First-principles data

Hf2ZrSnO8 (No. 25) | MACE-MPA-0 (machine-learned potential) | volume 11.5 Å³ per atom
AlB5N5P (P3m1) | rev-vdW-DF2 | volume 9.2 Å³ per atom
MgHgHF3 (No. 63) | DFT (PBEsol) | volume 13.3 Å³ per atom
HfTi2SiO8 (No. 47) | SevenNet-0 (machine-learned potential) | volume 10.6 Å³ per atom
zinc blende AlP (No. 216), -0.8% strain applied along the [110] axis | DFT (r2SCAN) | volume 20.5 Å³ per atom
ScAg2Mg (No. 225) | WC | volume 18.5 Å³ per atom
Ca3BN2Br3 (No. 155) | DFT (PBEsol) | volume 24.1 Å³ per atom
Cs2BiSbO4 (No. 5) | DFT (PBE) | volume 25.7 Å³ per atom
In5BN6 (No. 157) | GFN1-xTB (tight binding) | volume 15.0 Å³ per atom
TiMg (R-3m) | DFT (LDA) | volume 17.8 Å³ per atom
Pb5As3H (No. 193) | DFT (PBEsol) | volume 23.7 Å³ per atom
Cu3Ag3Sn2 (Pmm2), +2% biaxial strain in the (001) plane | DFT (PBEsol) | volume 16.4 Å³ per atom
rock salt HfC, (110) plane strained biaxially by +1.5% | DFT (r2SCAN) | volume 12.7 Å³ per atom
BaPbZr2O6 (Pmm2), -1.2% uniaxial strain along [100] | DFT (PBE) | volume 15.0 Å³ per atom
NiAl2B6 (No. 12) | MACE-MPA-0 (machine-learned potential) | volume 8.2 Å³ per atom
TiAl3-type NbGa3 | DFT (PBE) | volume 16.1 Å³ per atom [expt.: volume = 15.65 Å³/atom (293 K, diffraction)]